DFT results

When YVO4 (I41/amd) is measured, the volume is 13.28 Å³/atom (diffraction). With DFT-PBEsol, we obtain for YVO4 in I41/amd an atomic volume of 13.1 Å³ per atom.
Calculations on VPbO2 in R-3m (+2% uniaxial strain along [11-20]) with BEEF-vdW yield an atomic volume of 15.1 Å³ per atom.
With DFT-PBEsol, we obtain for Ti2TaNb3 in P3m1 an atomic volume of 17.2 Å³ per atom.
Calculations on trigonal SrRh₂P₂ in P3₂21 with SevenNet-l3i5 (machine-learned potential) yield an atomic volume of 18.8 Å³ per atom.
With DFT-r2SCAN, we obtain for tetragonal MgCd₂ZnS₄ in P4̄2m an atomic volume of 23.1 Å³ per atom.
Calculations on trigonal Ti₆N in P3̄1m ((0001) biaxial strain, ε = +0.5%) with DFT-r2SCAN yield an atomic volume of 15.5 Å³ per atom.
Calculations on triclinic As₄S₃O in P1 ((001) biaxial strain, ε = -1.5%) with PET-OMAD-S+D3(BJ) (machine-learned potential) yield an atomic volume of 18.9 Å³ per atom.
Calculations on Hf2CrN in P63/mmc with OFR2 (remark: not the ground state) yield an atomic volume of 14.9 Å³ per atom.
Calculations on orthorhombic Ta₂IrCo₅ in Amm2 with DFT-PBEsol yield an atomic volume of 12.2 Å³ per atom.
Calculations on monoclinic Pt₂Ge₂TeS in P2₁ (P = 20 GPa) with vdW-DF3-opt2 yield an atomic volume of 16.9 Å³ per atom.
Calculations on trigonal AlLaNi₂As₂ in P3̄m1 with BLYP yield an atomic volume of 18.2 Å³ per atom.
Calculations on rhombohedral GaAl₃BAs₅ in R3m with GFN1-xTB (tight binding) yield an atomic volume of 20.4 Å³ per atom.
Calculations on cubic BaZn₄La in F4̄3m with PET-OMat-S (machine-learned potential) yield an atomic volume of 23.1 Å³ per atom.
With BEEF-vdW, we obtain for Hg3Zn2Te5 in I-4m2 an atomic volume of 34.9 Å³ per atom.
Calculations on rhombohedral Si₅C₃ in R3m (+1% strain applied along the [0001] axis) with non-SCC DFTB (tight binding) (remark: doubtful: it relaxed to a cell whose proportions differ from the given one's by over 8%) yield an atomic volume of 15.0 Å³ per atom.
Measurements on unstrained Ni2In3 (P-3m1) find a volume of 17.65 Å³/atom (diffraction). Calculations on trigonal Ni₂In₃ in P3̄m1 ((112̄0) biaxial strain, ε = +1%) with DFT-r2SCAN yield an atomic volume of 17.8 Å³ per atom.
Calculations on Hf2V3Rh in R-3m with DFT-r2SCAN yield an atomic volume of 16.1 Å³ per atom.
Calculations on monoclinic Ag₂Ga₂STe₃ in C2 (P = 1.5 GPa) with DFT-PBEsol yield an atomic volume of 26.6 Å³ per atom.
Calculations on Mo2Co in I4/mcm with LAK yield an atomic volume of 14.4 Å³ per atom.
Calculations on ZrNi2Zn3 in P6/mmm with HSE03 yield an atomic volume of 14.3 Å³ per atom.
Calculations on orthorhombic LuOF in Pnma with DFT (LDA) yield an atomic volume of 12.3 Å³ per atom.
With DFT-HSE06, we obtain for rhombohedral SrThF₆ in R3̄ an atomic volume of 25.2 Å³ per atom.
Calculations on tetragonal Ca₄SbAs in P4/mmm with HSE12 yield an atomic volume of 30.9 Å³ per atom.
Calculations on hexagonal Ba₃Si₅ in P6̄2m with DFT-HSE06 yield an atomic volume of 28.3 Å³ per atom.